* hexagonal Ni-Ga compound Ni<sub>2</sub>Ga (11-24) surface (P6<sub>3</sub>/mmc), spin polarization neglected: r²SCAN surface energy σ 1.9 J m⁻²
* monoclinic hydrated lime (Ca(OH)<sub>2</sub>) (P2<sub>1</sub>/c): r2SCAN+rVV10 modulus of rigidity 37 GPa, Young's modulus of elasticity 92 GPa; vs observed: Ca(OH)2 (P-3m1): shear modulus 20.9 GPa (single crystal, Brillouin scattering); Ca(OH)2 (P-3m1): Young's modulus 38 GPa
* monoclinic tricalcium disilicate (Ca<sub>3</sub>Si<sub>2</sub>O<sub>7</sub>) (P2<sub>1</sub>/c): r²SCAN E<sub>f</sub> -3.3 eV per atom; vs observed: formation enthalpy -3943 kJ/mol (rankinite, 298 K)
* triclinic Fe<sub>2</sub>Li<sub>2</sub>Si<sub>4</sub>O<sub>11</sub> (P-1): PBEsol+DMFT at 600 K, paramagnetic largest equal-time local moment ⟨m_z²⟩^(1/2) from dynamical mean-field theory (DMFT) 3.89 μB, maximum single-axis long-lived local moment of the paramagnetic phase from DMFT 3.87 μB, paramagnetic DFT+DMFT gap 3.46 eV
* monoclinic strontium yttrium fluoride (SrY<sub>2</sub>F<sub>8</sub>) (C2/m), (11-1) facet: r²SCAN surface energy σ 0.6 J m⁻²
* Pd4B (C2/c): r²SCAN crystallographic density D<sub>x</sub> 10.66 g cm⁻³, formation energy ΔE<sub>cp</sub> relative to the most competing phases -4 meV/atom, E<sub>coh</sub> per atom 4.76 eV per atom, Fermi-level density of states 0.28 per eV per atom
* Ho5Ir2O12 (C2/m): r²SCAN incompressibility 172 GPa
* Ba2CuOsO6 (I4/mmm), (112) surface: r²SCAN work function Φ 4.5 eV